Al2LaO6Y (R32) | LDA | volume 10.2 Å³ per atom
As5Ta3 (P4/mmm) | PET-OMAD-S (machine-learned potential) | volume 16.6 Å³ per atom
δ-NNb, external pressure of 9 GPa | PET-OMat-S (machine-learned potential) | volume 10.7 Å³ per atom [measured: NNb (Fm-3m) at ambient pressure: volume 10.52 Å³/atom (diffraction)]
CsCl-type AgLa (Pm-3m) | PBEsol | volume 25.8 Å³ per atom [measured: volume 26.58 Å³/atom (diffraction)]
MgS3Ti (P1) | r2SCAN | volume 20.0 Å³ per atom
ZrSiO4 (F-43m), -1% biaxial strain in the (110) plane | rigid-ion Morse (force field) | volume 24.2 Å³ per atom [measured: unstrained ZrSiO4 (I41/amd): volume 10.91 Å³/atom (diffraction)]
AgAl2Cu (P-6m2) | PET-OMat-S (machine-learned potential) | volume 15.2 Å³ per atom
AlAs5Ga2In2 (Cm) | GFN1-xTB (tight binding) (remark: doubtful: the cell isn't fully relaxed) | volume 24.0 Å³ per atom
Ga4N3P (P-43m) | PBEsol+D3 | volume 13.6 Å³ per atom
KO2Y (P63/mmc), external pressure of 1.5 GPa | PBE | volume 18.7 Å³ per atom
Heusler AlNi2Ti | BLYP | volume 13.2 Å³ per atom
Se (C2/m) | r2SCAN+D4 | volume 22.5 Å³ per atom [measured: Se (P21/c): volume 30.13 Å³/atom (diffraction)]
SnHgSeTe (Pmm2) | SCAN | volume 28.5 Å³ per atom
antiperovskite Ca3OSn | PBE | volume 22.7 Å³ per atom [measured: volume 22.59 Å³/atom (diffraction)]
InFeO3 (R3c), spins alternating (0001) planes | LDA | volume 10.7 Å³ per atom [measured: InFeO3 (P63/mmc): volume 11.67 Å³/atom (296 K, diffraction)]
BN (P-6m2), external pressure of 2 GPa | LDA | volume 8.3 Å³ per atom [measured: BN (F-43m) at ambient pressure: volume 5.91 Å³/atom (diffraction)]
ordered Si0.5Ge0.5 (P3m1), external pressure of 3 GPa | Tersoff (force field) | volume 20.6 Å³ per atom
ordered WS0.5Se1.5 (P-6m2) | LDA | volume 18.9 Å³ per atom
GaInO3 (C2/m), external pressure of 4 GPa | MACE-MPA-0 (machine-learned potential) | volume 11.6 Å³ per atom [measured: GaInO3 (P63/mmc) at ambient pressure: volume 11.42 Å³/atom (diffraction)]
Al2BaO6Sn (Imm2) | rigid-ion Morse (force field) | volume 11.1 Å³ per atom
ZrTaV2Si4 (Pmmm) | PBEsol | volume 14.6 Å³ per atom
MgS4Te2Zn5 (P3m1), +4.5% biaxial strain parallel to (0001) | PBEsol | volume 24.0 Å³ per atom
ordered W0.5Mo0.5Co3 (P-6m2), under uniaxial strain of +3% in the [11-20] direction | SevenNet-0 (machine-learned potential) | volume 11.7 Å³ per atom
ZrSnSSe3 (P3m1), +2% biaxial strain in the (0001) plane | PBE+D3(BJ) | volume 25.1 Å³ per atom
Hf5C4N (R-3m), +2.4% biaxial strain in the (0001) plane | r2SCAN | volume 12.7 Å³ per atom
ordered Hf0.25Zr0.75C (Pm-3m), -1.2% biaxial strain parallel to (110) | PBEsol | volume 12.4 Å³ per atom
NaFeTi2F11 (C2/m) | PBE+U | volume 13.4 Å³ per atom
In4Ga2PAs5 (P3m1) | LDA | volume 25.4 Å³ per atom
PtBi2 (P-3m1), started as P-3m1 | PBE | volume 28.6 Å³ per atom [measured: PtBi2 (Pa-3): volume 25.08 Å³/atom (diffraction)]
cubic perovskite PbSnO3 (Pm-3m), at 4 GPa | MACE-MPA-0 (machine-learned potential) | volume 13.6 Å³ per atom [measured: PbSnO3 (Fd-3m) at ambient pressure: volume 15.39 Å³/atom (diffraction)]
t-HfO2 | PBE | volume 11.3 Å³ per atom [measured: HfO2 (P21/c): volume 11.53 Å³/atom (diffraction)]
B5GaN4P2 (Cm) | GFN1-xTB (tight binding) | volume 12.6 Å³ per atom